First-principles data

SrZnO₂ (R3̄m), +2% isotropic strain within the (101̄0) plane / vdW-DF2 / hole effective mass (harmonic mean over directions) 1.473 mₑ / strain-induced change in total energy 6.454 meV per atom / average of the two in-plane principal stresses (tension taken as positive) 2.533 GPa
Li3CrH6 (C2/m) / DFT (r2SCAN) (remark: doubtful) / electron effective mass 1.26 mₑ
Co3Pt3NiSn (Amm2) / DFT (r2SCAN) / formation energy from the elements -0.13 eV per atom
MnFe₆Ge₆ (Immm) / DFT (r2SCAN) / formation energy from the elements -0.05 eV per atom
Sc3Ga2N5 (I-4m2), -2.4% biaxial strain in the (001) plane / PET-MAD-S 1.6+D3(BJ) (machine-learned potential) / volume per atom 12.7 A^3/atom
HfS₃ (P2₁/m) / TASK / hole effective mass (harmonic mean over directions) 0.952 mₑ
La₂YO₂ (I4/mmm) / DFT-PBEsol / volume per atom 27.9 A^3/atom
ordered Mg₃Si₀.₅Ge₁.₅ (Immm) / rSCAN / electronic DOS in a window of about ±0.4 eV centered on the Fermi energy 0.277 states/eV per atom
AgGa2PSe2 (I-4m2), +0.5% biaxial strain in the (001) plane / WC / calculated bandgap energy 0.29 eV
Mn₃Fe₂Co (Cm) / MEAM (force field) (remark: without LO-TO splitting) / highest optical phonon frequency at Γ 264 1/cm
B8 AlAs, uniaxially strained by +2% along [0001] / TPSS / electronic DOS in a window of about ±0.2 eV centered on the Fermi energy 0.235 states/eV per atom / mean carrier speed at the Fermi energy 5.864 10⁵ m/s / σ (uniaxial, tension positive) 2.366 GPa
CoPd₅ (Cmmm) / MEAM (force field) / Hill-averaged shear modulus GH 85.36 GPa / modulus of elasticity (Hill average) 228.2 GPa / Poisson's ratio (Hill) 0.337 / aggregate compressional wave velocity VP 5.441 km/s / aggregate shear-wave velocity VS 2.699 km/s / elastic Debye temperature θD 374.6 K
ordered Ge₀.₅Si₀.₅O₂ (Cmmm) / hybrid DFT (HSE06) / B0 285 GPa
HRhS2 (Pmn21), +0.8% biaxial strain in the (010) plane / rev-vdW-DF2 / calculated bandgap energy 0.33 eV
KAgCl₃ (R3̄c), under biaxial strain of +1.6% in the (0001) plane, other dimensions fixed / DFT (r2SCAN) / average distance from each atom to its closest neighbor 2.718 angstrom / d_min(Ag–first shell) 2.563 angstrom / longest center-to-vertex distance in the Ag coordination polyhedron 2.563 angstrom
Rb₃RhH₆ (Fm3̄m), pressure: 3 GPa / mBJ / median of the optical transition energies 8.980 eV
Pb₂ZnS₃ (I4/mmm) / DFT (LDA) (remark: doubtful: it includes the strain energy of another functional's geometry) / formation energy from the elements -0.52 eV per atom
PbHgSSe (P3m1) / evGW@r²SCAN / calculated smallest direct gap 1.494 eV
KLaNb₂O₆ (I4̄2m) / DFT-PBEsol / volume per atom 12.8 A^3/atom
TiSe₂ (R3̄m) / SOGGA / calculated bandgap energy 0.00 eV [measured: TiSe2 (1T, normal (undistorted) phase, P-3m1): band gap = 0.08 eV (single crystal, ARPES)]
MnIr2Sn4 (R-3m) / PBEsol+DMFT (remark: not the ground state) / maximum long-time d-shell magnetic moment in the paramagnetic phase 3.176 μB / largest instantaneous d-shell moment m_inst 3.375 μB
NaFeO₃ (R3̄) / hybrid DFT (HSE06) (remark: doubtful) / hole effective mass (harmonic mean over directions) 1.824 mₑ
CaRu₂BGe₂ (P4/mmm) / DFT-PBEsol / lowest Γ-point phonon frequency excluding acoustic modes (imaginary reported as negative) 32.05 1/cm
Co4Fe3Ni (P-4m2) / MACE-MPA-0 (machine-learned potential) / volume per atom 11.4 A^3/atom
Ge₃Sn₄ (P3̄m1) / DFT (r2SCAN) / a-axis lattice constant 4.118 angstrom / lattice parameter c 11.79 angstrom / density 6.646 g/cm3 / average distance from each atom to its closest neighbor 2.857 angstrom / minimum distance from Sn to any other atom 2.827 angstrom
ScBi2S4 (R-3m) / r²SCAN+rVV10 / formation energy from the elements -0.94 eV per atom
Nb2AlC MAX phase (P63/mmc), +1.2% shear strain between [1-100] and [11-20] / WC / calculated bandgap energy 0.00 eV [measured: unstrained Nb2AlC (P63/mmc): band gap = 0 eV (a metal, no gap)]
LaZnGa (P6₃mc) / PET-MAD-S 1.6 (machine-learned potential) / Hill-averaged shear modulus GH 26.46 GPa / modulus of elasticity (Hill average) 69.05 GPa / elastic constant C11 103.0 GPa / elastic constant C12 47.80 GPa / elastic constant C13 44.67 GPa / elastic constant C33 66.12 GPa
perovskite KTaO₃, under biaxial strain of +1% in the (110) plane, other dimensions fixed / DFT-PBEsol (remark: doubtful) / hole effective mass (harmonic mean over directions) 1.476 mₑ
Co₃Sn₂S₂ (R3̄m) / DFT (LDA) / calculated bandgap energy 0.00 eV [measured: band gap = 0 eV (metallic, no gap)]
ZnCoS2 (P-4m2) / rVV10 / density 4.095 g/cm3 / average distance from each atom to its closest neighbor 2.366 angstrom / a-axis lattice constant 3.957 angstrom / lattice parameter c 4.881 angstrom / mean distance between the sulfur site and the 4 closest atoms 2.366 angstrom
Hf2TiVO8 (Pmm2), at 1.5 GPa / DFT (r2SCAN) / electronic DOS in a window of about ±0.4 eV centered on the Fermi energy 0.132 states/eV per atom / degree of spin polarisation around EF 98.91 % / largest local magnetic moment (spin contribution) 1.027 μB